{"compound": "cesium rubidium oxide CsRbO", "space_group": "F4̄3m, #216", "system": "under biaxial strain of -1% in the (001) plane", "method": "GW (G₀W₀@PBEsol)", "computed bandgap energy [eV]": 2.8}
{"compound": "In₃Ga₃As₄Sb₂", "space_group": "P3m1, #156", "method": "PET-OMat-S (machine-learned potential)", "elastic modulus C44 [GPa]": 22.94}
{"compound": "Ta2WMo2", "space_group": "Fmmm", "method": "SCAN", "density of states N(E) averaged over approximately EF ± 0.2 eV [states/eV per atom]": 0.525}
{"compound": "WMoS₃O", "space_group": "Amm2, #38", "method": "r²SCAN", "volume per atom [Å³ per atom]": 16}
{"compound": "α-trigermanium tetranitride", "system": "-2.4% (0001) biaxial strain, out-of-plane dimension fixed", "method": "HSE06@PBE", "computed bandgap energy [eV]": 4.3}
{"compound": "B2 ScAg", "space_group": "Pm-3m", "measured": "volume = 19.86 Å³/atom (diffraction)", "method": "LAK", "volume per atom [Å³ per atom]": 21}
{"compound": "TiWAl intermetallic", "space_group": "P6̄m2, #187", "method": "PBEsol", "a-axis lattice constant [angstrom]": 4.495, "lattice constant c [angstrom]": 2.664, "crystallographic density Dx [g/cc]": 9.216, "average nearest-neighbor distance [angstrom]": 2.618, "minimum first-shell coordination distance d_min of Ti [angstrom]": 2.595, "longest Ti–neighbour distance in the first coordination sphere [angstrom]": 2.917}
{"compound": "zinc-blende AlP", "space_group": "F-43m", "measured": "formation enthalpy = -166.5 kJ/mol (single crystal, 298 K)", "method": "PET-OMat-S (machine-learned potential)", "ΔEf [eV/atom]": -0.6}